Computed values

DFT (PBEsol) gives calcium digermanide (R-3m, #166) (fixed CaSi2 cell) a phonon-limited resistivity at 300 K of 39.7 μΩ cm. DFT (r2SCAN) gives δ′-NbN (P63/mmc) (at 12 GPa) a phonon-limited resistivity at 300 K of 15.3 μΩ cm. Measurements on NbN (phase not stated) at ambient pressure find a resistivity of 78 μΩ cm. DFT (PBEsol) gives rock-salt hafnium carbide (+1% equibiaxial strain in (001)) a phonon-limited resistivity at 300 K of 14.2 μΩ cm. Measurements on unstrained HfC (rock salt, Fm-3m) find a resistivity of 45 μΩ cm. DFT (PBEsol) gives hcp Y (P63/mmc) a phonon-limited resistivity at 300 K of 51.0 μΩ cm. In experiments on it, the resistivity is 59.6 μΩ cm (polycrystal, 295 K, handbook value). DFT (PBEsol) predicts that AlB2-type tantalum diboride (P6/mmm, #191) (ε_[11-20] = -1.2%, uniaxial) has a phonon-limited resistivity at 300 K of 9.3 μΩ cm. When unstrained TaB2 (P6/mmm) is measured, the resistivity is 33 μΩ cm (298 K). DFT (r2SCAN) gives fcc iridium (shear strain of +3.6% between the [001] and [110] directions) a phonon-limited resistivity at 300 K of 4.9 μΩ cm. Experiment gives unstrained Ir (Fm-3m) a resistivity of 5.3 μΩ cm (293 K). DFT (r2SCAN) predicts that HfIr3 (Pm-3m, #221) has a phonon-limited resistivity at 300 K of 10.8 μΩ cm. DFT (PBEsol) gives alpha-tantalum (-0.5% equibiaxial strain in (001)) a phonon-limited resistivity at 300 K of 12.2 μΩ cm. In the lab, unstrained Ta (bcc, Im-3m) shows a resistivity of 13 μΩ cm (bulk). DFT (PBEsol) gives D022 titanium trialuminide (at a pressure of 6 GPa) a phonon-limited resistivity at 300 K of 8.6 μΩ cm. Measurements on TiAl3 (I4/mmm) find a resistivity of 20 μΩ cm (film, approximate value). DFT (r2SCAN) predicts that silver (Fm-3m, #225) (biaxially strained by +1.5% in the (001) plane, cell otherwise fixed) has a phonon-limited resistivity at 300 K of 2.0 μΩ cm. As measured, unstrained Ag (cubic, Fm-3m) has a resistivity of 1.59 μΩ cm (293 K). DFT (PBEsol) predicts that bcc molybdenum (ε_[111] = +1%, uniaxial) has a phonon-limited resistivity at 300 K of 5.4 μΩ cm. Experiment gives unstrained Mo (bcc, Im-3m) a resistivity of 5.2 μΩ cm (273 K). DFT (r2SCAN) predicts that fluorite-type LaH2 (Fm-3m) has a phonon-limited resistivity at 300 K of 21.7 μΩ cm. In experiments on LaH2 (Fm-3m), the resistivity is 30 μΩ cm (295 K).